## GaZn₃Ba (space group No. 107)
PET-MAD-S 1.6 (machine-learned potential) results
incompressibility: 46 GPa

## Ba3CaNi (space group R-3m), Al substituting for Ni, 1 in 7
DFT (PBEsol) results
a-axis lattice constant: 8.632 Å
cell parameter along the c axis: 10.60 Å
average of the 6 shortest interatomic distances from the doping site: 3.272 Å
per-atom volume change ΔV/V0: 3.290 %

## CuCrS₂ (copper chromium disulfide) (space group No. 160)
DFT (PBEsol) results
a-axis lattice constant: 3.462 Å
cell parameter along the c axis: 18.12 Å
observed: a = 3.48, c = 18.689 Å (layered rhombohedral, ordered, hexagonal setting, powder X-ray diffraction)

## RuPtNi2Al4 (space group P4/mmm), Cu substituting for Pt, 1 in 4
DFT (PBEsol) results
D(E) averaged from about 0.4 eV below to about 0.4 eV above EF: 0.396 states/eV per atom

## Ni₁₂Co₃Fe (space group No. 38)
SevenNet-0 (machine-learned potential) results
incompressibility: 206 GPa

## Ir₄Mg(110) (space group No. 87), 8.6-Å-thick slab
DFT-LDA results
D(E) averaged from about 0.2 eV below to about 0.2 eV above EF: 1.034 states/eV per atom

## BaMnS2O8 (space group P321), neutral O interstitial, 36-atom cell
DFT (r2SCAN) results
maximum change in position of a host atom: 0.934 Å

## AlZr₄As(101) (space group No. 124), 6.3-Å-thick slab
DFT (r2SCAN) results
D(E) averaged from about 0.2 eV below to about 0.2 eV above EF: 0.958 states/eV per atom

## AlMn₃Cr₂ (space group No. 123)
PBEsol+DMFT results
maximum long-time d-shell magnetic moment in the paramagnetic phase: 0.431 Bohr magnetons
maximum instantaneous local moment of a d shell: 1.986 Bohr magnetons
quasiparticle mass renormalisation: 1.386

## Y₂CN₂O₂ (space group No. 194), boron on the carbon site, 1 out of 6
hybrid DFT (HSE06) results
theoretical width of the largest electronic gap close to EF: 4.009 eV
theoretical gap between the highest occupied and lowest unoccupied levels: 0.859 eV
net spin magnetic moment per cell: 1 Bohr magnetons
largest on-site spin moment: 0.331 Bohr magnetons

## SrZn4Ge3 (space group P4/mmm), neutral Zn interstitial, 32-atom cell
DFT (r2SCAN) results
maximum change in position of a host atom: 0.123 Å

## Fe2Ni7 (space group P-31m), (0001) surface, 18.1 Å film
EAM (force field) results
surface energy: 1.68 J/m^2